Simulation summary

At the PET-MAD-S 1.6 (machine-learned potential) level, In2PSb in R3m (fixed In2AsSb cell) (remark: without LO-TO splitting) shows a highest zone-center phonon frequency of 303 cm-1.
At the SOGGA11 level, Sn2GeSe3 in P3m1 (biaxial ε∥ = +1.6%, (11-20) plane) (remark: doubtful: differences from other cells or methods may come from unequal k-meshes, smearings or other settings; without LO-TO splitting) shows a highest zone-center phonon frequency of 180 cm-1.
At the hybrid DFT (HSE06) level, InRuBa2O6 in Fm-3m (remark: not the ground state; without LO-TO splitting) shows a highest zone-center phonon frequency of 785 cm-1.
According to DFT (LDA), D022 Al3Nb in I4/mmm (-1.5% [100] uniaxial strain) (remark: without LO-TO splitting) has a highest zone-center phonon frequency of 370 cm-1.
According to DFT-PBEsol, SnMg2O4 in P-3m1 (remark: without LO-TO splitting) has a highest zone-center phonon frequency of 719 cm-1.
According to DFT-PBEsol, SnInCu in P2_1/m (remark: without LO-TO splitting) has a highest zone-center phonon frequency of 194 cm-1.
At the PET-OMat-S (machine-learned potential) level, CoFe2Rh6Zr3 in C2/m (remark: not the ground state; without LO-TO splitting) shows a highest zone-center phonon frequency of 231 cm-1.
According to DFT (r2SCAN), Sn3GaC3N in Pm (remark: without LO-TO splitting) has a highest zone-center phonon frequency of 700 cm-1.
At the HSE12 level, GaSc2Y3N6 in P4/mmm (remark: without LO-TO splitting) shows a highest zone-center phonon frequency of 746 cm-1.
According to PET-MAD-S 1.6 (machine-learned potential), SrNa2SbF in P4/mmm (remark: without LO-TO splitting) has a highest zone-center phonon frequency of 251 cm-1.
According to DFT (LDA), Rb3SeO4H in P-43m (remark: without LO-TO splitting) has a highest zone-center phonon frequency of 834 cm-1.
At the DFT (LDA) level, Al3InP3Sb in Pmm2 (biaxial ε∥ = +3%, (001) plane) (remark: without LO-TO splitting) shows a highest zone-center phonon frequency of 401 cm-1.
At the HSE06+D3 level, BiSI in P3m1 (remark: without LO-TO splitting) shows a highest zone-center phonon frequency of 243 cm-1. As measured, BiSI (Pnma) has a highest zone-centre phonon of 284 cm⁻¹ (film, Raman).
According to r2SCAN+D3(BJ), gamma-Si3N4 (+3.6% shear deformation between [001] and [110]) (remark: without LO-TO splitting) has a highest zone-center phonon frequency of 999 cm-1. In experiments on unstrained Si3N4 (P63/m), the highest zone-centre phonon is 1047 cm⁻¹ (Raman).
According to hybrid DFT (HSE06), AlB2 in P6/mmm (+0.5% [0001] uniaxial strain) (remark: without LO-TO splitting) has a highest zone-center phonon frequency of 1015 cm-1. Experimentally, unstrained AlB2 (hexagonal AlB2-type, P6/mmm) has a highest zone-centre phonon of 980 cm⁻¹ (Raman scattering).
At the DFT-PBEsol level, AlMoO4 in Cmmm (fixed MoInO4 cell) (remark: without LO-TO splitting) shows a highest zone-center phonon frequency of 631 cm-1.
According to DFT (r2SCAN), In3NaP2Te2 in P-4m2 (remark: without LO-TO splitting) has a highest zone-center phonon frequency of 309 cm-1.
According to PET-OMAD-S (machine-learned potential), SiS2 in Pna2_1 (remark: without LO-TO splitting) has a highest zone-center phonon frequency of 560 cm-1. As measured, SiS2 (bulk chain structure of edge-sharing tetrahedra, Ibam) has a highest zone-centre phonon of 630 cm⁻¹ (Raman).
At the PET-OMat-S (machine-learned potential) level, Tl2Zn in I4/mcm (remark: without LO-TO splitting) shows a highest zone-center phonon frequency of 113 cm-1.
At the hybrid DFT (HSE06) level, RuPtW in P4/nmm (remark: without LO-TO splitting) shows a highest zone-center phonon frequency of 293 cm-1.
According to PET-OMAD-S (machine-learned potential), LaNaSe2 in P-3m1 (remark: without LO-TO splitting) has a highest zone-center phonon frequency of 188 cm-1.
At the PET-OMat-S (machine-learned potential) level, ZnInYLa in F-43m (remark: without LO-TO splitting) shows a highest zone-center phonon frequency of 128 cm-1.
At the DFT (r2SCAN) level, perovskite TaKO3 (+1.2% [001] uniaxial strain) (remark: without LO-TO splitting) shows a highest zone-center phonon frequency of 531 cm-1. When unstrained TaKO3 (Pm-3m) is measured, the highest zone-centre phonon is 543 cm⁻¹ (powder, 300 K, infrared reflectivity).
At the optPBE-vdW level, NiPt2Ti in P4/mmm (remark: without LO-TO splitting) shows a highest zone-center phonon frequency of 206 cm-1.